DFT results

Calculations on MgSrNF (space group R3m) with GGA-PBEsol yield a calculated min. direct gap of 1.325 eV.
With rev-vdW-DF2, we obtain for SnZrSe4 (space group I-4) a bulk modulus K of 18 GPa.
With vdW-DF3-opt1, we obtain for CaLaCoCu (space group Amm2) (remark: doubtful) an average electron speed at the Fermi level of 3.114 10⁵ m/s.
Calculations on Ba3La (space group P4/mmm) with HSE yield an average electron speed at the Fermi level of 2.981 10⁵ m/s.
With GGA-PBEsol, we obtain for AlN (space group Fm-3m) (+1.2% biaxial strain in the (001) plane) (remark: without LO-TO splitting) a highest Γ-point phonon frequency of 507 cm⁻¹. Measurements on AlN (F-43m) find a highest zone-centre phonon of 646 cm⁻¹ (film, infrared spectroscopic ellipsometry).
Calculations on CuAl3As2Se2 (space group P-4m2) (on the lattice of CuAl3As2Te2) with r²SCAN (remark: doubtful) yield a static relative permittivity of 11.
With MACE-MPA-0 (machine-learned potential), we obtain for Ge2HfO4 (space group P42/mbc) a polycrystalline shear modulus in the Voigt-Reuss-Hill approximation of 19.87 GPa, a Young's modulus E in the Hill approximation of 52.97 GPa, an elastic stiffness coefficient c11 of 54.63 GPa, an elastic stiffness coefficient c12 of 45.69 GPa, an elastic stiffness coefficient c13 of 37.56 GPa and an elastic stiffness coefficient c33 of 159.8 GPa.
With LDA, we obtain for RbKH2Cl4 (space group I422) a direction-averaged optical dielectric constant of 2.575, a static refractive index n(0) averaged over directions of 1.605 and a birefringence Δn (n_e − n_o) of -0.127.
With GGA-PBEsol, we obtain for Sr3GaO (space group Pm-3m) a DOS within ~0.2 eV of E_F of 1.010 states/eV per atom, a polarization-averaged intraband plasma energy of 2.784 eV and a product of resistivity and electron mean free path, averaged over directions of 20.86 10⁻¹⁶ Ω m².
With GGA-PBEsol, we obtain for Y3IrNi2Al3 (space group P-62m) a DOS within ~0.2 eV of E_F of 0.768 states/eV per atom, a polycrystalline shear modulus in the Voigt-Reuss-Hill approximation of 34.02 GPa, a Young's modulus E in the Hill approximation of 92.29 GPa, an elastic stiffness coefficient c11 of 142.0 GPa, an elastic stiffness coefficient c12 of 75.53 GPa and an elastic stiffness coefficient c13 of 98.74 GPa.
With r²SCAN, we obtain for Mg2Pd2Al (space group Immm) a DOS within ~0.2 eV of E_F of 0.358 states/eV per atom, a polarization-averaged intraband plasma energy of 6.756 eV and a product of resistivity and electron mean free path, averaged over directions of 10.45 10⁻¹⁶ Ω m².
Calculations on BaLaF5 (space group C2/c) with r²SCAN yield a calculated min. direct gap of 7.511 eV.
Calculations on CsTlInNbTe4 (space group I222) with GGA-PBEsol yield an average volume per atom of 37 Å3/atom.
With GGA-PBEsol, we obtain for CuNiGe3O8 (space group Cm) (ε_biax = -2.25% in the (100) plane, all other strains zero) (remark: doubtful: two programs disagree under PBEsol) an energy difference ΔE with respect to the unstrained lattice of 15.86 meV/atom.
With r2SCAN+D4, we obtain for RbF2 (space group I4/mmm) (+3% [100] uniaxial strain) an average volume per atom of 19 Å3/atom.
Calculations on K2SrCdBiSb (space group I212121) with SevenNet-l3i5 (machine-learned potential) yield a polycrystalline shear modulus in the Voigt-Reuss-Hill approximation of 6.92 GPa, a Young's modulus E in the Hill approximation of 18.11 GPa, a VRH Poisson's ratio of 0.309, a polycrystalline P-wave velocity of 2.380 km s⁻¹, a v_t (polycrystal) of 1.251 km s⁻¹ and an elastic Debye temperature θ_D of 123.8 K.
With r²SCAN, we obtain for PtGeSi (space group F-43m) an average volume per atom of 17 Å3/atom.
Calculations on Ba2LaBiO6 (space group C2/m) (-1.5% [010] uniaxial strain) with PET-OMAD-S+D3(BJ) (machine-learned potential) (remark: without LO-TO splitting) yield a highest Γ-point phonon frequency of 623 cm⁻¹.
With r²SCAN, we obtain for ordered Cd0.5Hg0.5Te (space group Pmn21) (under an applied pressure of 1 GPa) (remark: without LO-TO splitting) a highest Γ-point phonon frequency of 153 cm⁻¹.
With LDA, we obtain for Sr2MnO3 (space group Immm) (+1% uniaxial strain along [010], other dimensions held) a net magnetization of 0.6 μB/atom.
Calculations on MgSeO4 (space group I-4) (+0.75% biaxial strain in the (001) plane) with r²SCAN yield an energy difference ΔE with respect to the unstrained lattice of 0.100 meV/atom and an avg. in-plane stress (+ = tension) of 0.117 GPa.
Calculations on Y2Te3 (yttrium(III) telluride) (space group R-3c) with HSE yield a calculated min. direct gap of 2.038 eV.
With HSE12s, we obtain for CaMg2PAs (space group P3m1) a calculated VBM–CBM gap of 2.0 eV.
Calculations on Pb3Hg3S4Se2 (space group P3m1) with r²SCAN yield an average volume per atom of 32 Å3/atom.
Calculations on Y3PdMg2 (space group P4/mmm) with PBEsol+DMFT yield a largest paramagnetic-state d-shell local moment at long times of 0.005 μB, a maximum short-time (τ = 0) d-shell moment of 0.748 μB and a quasiparticle mass renormalization of 1.001.
Calculations on CaCdCu4O6 (space group Pmm2) with HISS yield a DOS within ~0.4 eV of E_F of 0.192 states/eV per atom.
Calculations on Cu2TlAlS4 (space group I-42m) with r²SCAN yield a formation energy per atom of -0.7 eV atom⁻¹.
Calculations on Ir3CuAl4 (space group P4/mmm) with AM05 yield a DOS within ~0.2 eV of E_F of 0.333 states/eV per atom.
Calculations on Ta2TiRh9 (space group P-3m1) with GGA-PBEsol yield a formation energy per atom of -0.6 eV atom⁻¹.
With EAM (force field), we obtain for WPt2Cu (space group Pmmm) an average volume per atom of 15 Å3/atom.
Calculations on KNaMg2Sn4O10F2 (space group C2/m) with r2SCAN+rVV10 yield a calculated min. direct gap of 2.551 eV.
Calculations on Ca5OSe4 (space group I-4m2) with mTASK yield a calculated VBM–CBM gap of 4.9 eV.